First-principles data

According to DFT (PBEsol), Sn$_3$Sc$_3$Si$_2$ (#189) ([1$\bar{1}$00]–[11$\bar{2}$0] shear strain: +1.8%) has an electronic density of states near the Fermi level (within about 0.2 eV) of 0.561 states/eV per atom, an E$_{strained}$ − E$_{unstrained}$ of -0.339 meV per atom and a shear stress of -0.135 GPa.
At the DFT (PBEsol) level, WCrPb$_2$O$_6$ (#225) (uniaxial strain ∥ [110]: -0.8%) shows an electronic density of states near the Fermi level (within about 0.2 eV) of 0.199 states/eV per atom, a spin polarisation near the Fermi level of -93.56 %, a highest spin magnetic moment among all atomic sites of 2.296 μ_B, an E$_{strained}$ − E$_{unstrained}$ of 0.475 meV per atom and a longitudinal stress in uniaxial tension (+) or compression (−) of -1.459 GPa.
According to OFR2, IrTiY$_2$Si$_2$ (#115) (in the unit cell of Y$_2$TiCoSi$_2$) has an electronic density of states near the Fermi level (within about 0.2 eV) of 1.067 states/eV per atom.
According to r2SCAN meta-GGA, ZrHfGe$_2$As$_2$ (#99) has an electronic density of states near the Fermi level (within about 0.2 eV) of 0.320 states/eV per atom.
At the optB88-vdW level, Mn$_3$Cr$_2$V (#123) shows an electronic density of states near the Fermi level (within about 0.2 eV) of 1.356 states/eV per atom.
At the HSE06 hybrid DFT level, Zn$_4$Pd$_3$CuBa$_2$ (#21) (uniaxial strain ∥ [100]: +1%) shows an electronic density of states near the Fermi level (within about 0.2 eV) of 0.365 states/eV per atom, an E$_{strained}$ − E$_{unstrained}$ of 0.264 meV per atom and a longitudinal stress in uniaxial tension (+) or compression (−) of 0.360 GPa.
At the DFT-LDA level, BaBiF6 (C2/m) (on the lattice of CaBiF6) shows an electronic density of states near the Fermi level (within about 0.2 eV) of 0.520 states/eV per atom.
According to PBEsol+D3(BJ), AgZn$_2$Au (#123) has an electronic density of states near the Fermi level (within about 0.2 eV) of 0.230 states/eV per atom and an avg. Fermi velocity v$_F$ of 13.37 10⁵ m/s.
According to r2SCAN meta-GGA, Fe2AlB2 (Cmmm) (+2.4% biaxial strain in the (001) plane) has an electronic density of states near the Fermi level (within about 0.2 eV) of 0.204 states/eV per atom, a spin polarisation near the Fermi level of 17.73 % and a highest spin magnetic moment among all atomic sites of 1.560 μ_B. When unstrained Fe2AlB2 (orthorhombic Fe2AlB2 type, Cmmm) is measured, the ordered moment is 1.4 μB (for Fe, neutron powder diffraction).
According to r2SCAN meta-GGA, PbBaNCl (#25) (pressurized to 6 GPa) has an electronic density of states near the Fermi level (within about 0.2 eV) of 0.209 states/eV per atom and an avg. Fermi velocity v$_F$ of 4.477 10⁵ m/s.
At the r2SCAN meta-GGA level, Li$_4$Cu$_2$La$_3$ (#12) shows an electronic density of states near the Fermi level (within about 0.2 eV) of 0.723 states/eV per atom.
According to WC, PtAgCuAl (Pmmm) has an electronic density of states near the Fermi level (within about 0.2 eV) of 0.364 states/eV per atom and an avg. Fermi velocity v$_F$ of 7.221 10⁵ m/s.